DFT results

With LAK, we obtain for HfTa4C5 (space group Immm) (+1% uniaxial strain along [001], other dimensions held) a calculated VBM–CBM gap of 0.00 eV. Calculations on GeSi₃O₈ (space group Immm) (-3% uniaxial strain along [010]) with HSE06 yield a calculated VBM–CBM gap of 6.07 eV. With PBE, we obtain for TaTiSi (space group P3₂12) a calculated VBM–CBM gap of 0.00 eV. With revPBE, we obtain for CuCd₄As₃ (space group P6̄m2) (at 2 GPa) a calculated VBM–CBM gap of 0.00 eV. With LDA, we obtain for GeSi₃ (space group Cm) (+0.75% uniaxial strain along [100]) a calculated VBM–CBM gap of 0.44 eV. Calculations on HfNbC₂ (space group P4/mmm) with r2SCAN+rVV10 yield a calculated VBM–CBM gap of 0.00 eV. With rSCAN, we obtain for Sn3S2Se (space group C2/m) (+2% uniaxial strain along [001]) a calculated VBM–CBM gap of 0.41 eV. Calculations on Ru₃Rh (space group P6̄m2) with PBE yield a calculated VBM–CBM gap of 0.00 eV. Calculations on Sc₃SnC (space group Pm3̄m) (on the lattice of Sc3AlC) with r2SCAN yield a calculated VBM–CBM gap of 0.00 eV. Calculations on Cd₂SSe (space group Cm) with HSE06@PBE yield a calculated VBM–CBM gap of 1.67 eV. Calculations on HfSiC₂ (space group P3m1) with PBE yield a calculated VBM–CBM gap of 1.11 eV. As measured, Ba2BiNbO6 (double perovskite, R-3) has a band gap of 2.8 eV (film, 300 K, UV-vis-NIR absorption). Calculations on Ba₂BiNbO₆ (space group P4/mmm) (at 3 GPa) with LAK yield a calculated VBM–CBM gap of 0.00 eV. With PBE+SOC, we obtain for Sn₂GeC (space group P3m1) a calculated VBM–CBM gap of 0.00 eV. With GW (G₀W₀@LDA), we obtain for Zn₂SSe (space group P4̄m2) a calculated VBM–CBM gap of 2.26 eV. Calculations on SrPbHfTiO₆ (space group Pmm2) (-2.4% uniaxial strain along [100]) with B3LYP yield a calculated VBM–CBM gap of 4.01 eV. With r2SCAN, we obtain for Sn₄GeSi₃ (space group Pm) (-3% uniaxial strain along [010], other dimensions held) a calculated VBM–CBM gap of 0.00 eV.